Cu4TiTe4 [P-43m] | DFT-r2SCAN | formation energy: -0.3 eV per atom
NaLiZnBr4 [I-4] | r2SCAN+rVV10 | computed least direct gap: 4.33 eV
Ba4Sb2ICl [R-3m] | r2SCAN+rVV10 with independent particles and HSE06's gap, where absorption reaches 1 per μm (remark: by direct transitions alone, 0.11 eV above the indirect gap) | photon energy at which absorption reaches 1 per μm: 1.59 eV
BN [P-6m2], wavelength: 1064 | crystal optics for second-harmonic generation (r2SCAN's bands, shifted to HSE06's gap) | birefringence at 1064 nm: 0.465 | shortest phase-matched harmonic: 221 nm; vs experimental value: BN (hexagonal layered (hBN), P63/mmc): size of the birefringence = 0.9 (single crystal, at 250 nm, optically negative, imaging spectroscopic ellipsometry)